First-principles data

hybrid DFT (HSE06) run on Pb4S2SeTe in R-3m finished: computed width of the largest electronic gap close to EF = 0.942 eV, computed E_LUMO − E_HOMO = 0.942 eV
hybrid DFT (HSE06) run on Ca3SiO in Imma, Cd substituting for Ca (11-fold site), 16.7% Cd finished: computed width of the largest electronic gap close to EF = 0.479 eV, computed E_LUMO − E_HOMO = 0.479 eV [experiment: undoped Ca3SiO (Imma): band gap = 0.87 eV (powder, diffuse reflectance)]